Computed values

Task: estimate the HSE06 hybrid DFT result for Mg$_2$Pd$_2$Sn in No. 71.
Answer: volume 18.8 Å³/atom

Task: estimate the r2SCAN meta-GGA result for SrIrCoSi2 in I-4m2.
Answer: resistivity from phonons at 300 K (in the basal plane) 22.43 μΩ cm, resistivity from phonons at 300 K (along c) 12.86 μΩ cm, electron-phonon coupling constant λ 0.227 and electrons' mean free path at 300 K 12.04 nm

Q: What does MACE-MPA-0 (machine-learned potential) give for CNTaZr$_2$ in No. 5?
A: The shear modulus (Hill average) is 92.01 GPa, the Young's modulus (Hill average) is 240.2 GPa, the Poisson's ratio (Hill average) is 0.305, the longitudinal speed of sound in a polycrystal is 5.976 km/s, the transverse speed of sound in a polycrystal is 3.164 km/s and the elastic Debye temperature is 436.1 K.

Q: What does PBEsol+DMFT give for Fe$_3$Mn$_2$ in No. 69?
A: The calculated band gap is 0.00 eV.

Task: estimate the DFT (PBEsol) result for ScTaO4 in I-4m2.
Answer: hole mass (harmonic mean over directions) 1.754 m_e, shear modulus (Hill average) 55.44 GPa, Young's modulus (Hill average) 150.6 GPa, elastic constant C11 399.3 GPa and elastic constant C12 102.1 GPa

Q: What does WC give for BaNa$_2$S$_2$ in No. 164?
A: The electron effective mass is 0.28 m_e.

Q: What does RPA@r²SCAN give for BiCrF$_6$ in No. 148?
A: The formation energy is -2.64 eV/atom.

Task: estimate the r2SCAN meta-GGA result for zinc selenide in No. 156.
Answer: lowest optical phonon at the zone centre (negative if imaginary) 21.60 cm⁻¹

Q: What does r2SCAN meta-GGA give for IST in No. 139 (remark: without LO-TO splitting)?
A: The highest zone-center phonon is 125 cm-1.

Q: What does r2SCAN meta-GGA give for CrF$_5$Rb$_2$ in No. 123 ((001) biaxial strain, ε = +4.5%)?
A: The volume is 20.3 Å³/atom.
Measurements on unstrained CrF5Rb2 (Pnma) find a volume of 16.11 Å³/atom (diffraction).

Q: What does PET-MAD-S 1.6 (machine-learned potential) give for ScZn$_2$ in No. 191?
A: The bulk modulus is 75 GPa.

Q: What does HSE06 hybrid DFT give for LaPb2 in I41/amd?
A: The formation energy is -0.46 eV/atom.
Experimentally, LaPb2 (phase not stated) has a formation enthalpy of -180.8 kJ/mol (direct isoperibol calorimetry).

Task: estimate the MS1 result for Mg5Se2Te3 in R3m.
Answer: volume 31.0 Å³/atom

Task: estimate the DFT (PBEsol) result for Br$_4$Cl$_2$CsHfLi in No. 5.
Answer: lowest optical phonon at the zone centre (negative if imaginary) 24.60 cm⁻¹, mean electronic relative permittivity 2.995 and long-wavelength refractive index (mean over directions) 1.731

Q: What does r2SCAN meta-GGA give for AlNiSc$_2$ in No. 123 (remark: without LO-TO splitting)?
A: The highest zone-center phonon is 287 cm-1.

Q: What does vdW-DF3-opt1 give for Ag$_3$CuIn$_2$ in No. 6?
A: The density of states within about 0.2 eV of the Fermi level is 0.266 states/eV per atom.

Q: What does HISS give for Al$_8$CoFeMn$_2$ in No. 139?
A: The calculated band gap is 0.00 eV.

Q: What does HSE06+D3 give for CaI$_6$Mg$_2$ in No. 12 (remark: without LO-TO splitting)?
A: The highest zone-center phonon is 246 cm-1.

Task: estimate the DFT (PBEsol) result for gahnite (zinc aluminate) ((001) biaxial strain, ε = -0.5%) (remark: without LO-TO splitting).
Answer: highest zone-center phonon 759 cm-1
Experimentally, unstrained ZnAl2O4 (Fd-3m) has a highest zone-centre phonon of 758 cm⁻¹ (single crystal, Raman).

Q: What does PET-OMat-S (machine-learned potential) give for B$_2$CaGeO$_6$ in No. 148 (remark: without LO-TO splitting)?
A: The highest zone-center phonon is 1200 cm-1.

Task: estimate the HSE06 hybrid DFT result for La$_2$Zn in No. 15 (using the MgLa$_2$ cell parameters).
Answer: density of states within about 0.2 eV of the Fermi level 0.950 states/eV per atom

Task: estimate the rVV10 result for Hf$_2$Se$_8$SnZr in No. 156.
Answer: formation energy -1.04 eV/atom

Task: estimate the DFT (PBEsol) result for aluminum antimonide in No. 194 (under biaxial strain of +2% in the (0001) plane, other dimensions fixed).
Answer: lowest optical phonon at the zone centre (negative if imaginary) 99.43 cm⁻¹

Q: What does HSE06 hybrid DFT give for Al$_2$SiTi in No. 119 (using the ZrAl$_2$Si cell parameters)?
A: The calculated band gap is 0.00 eV.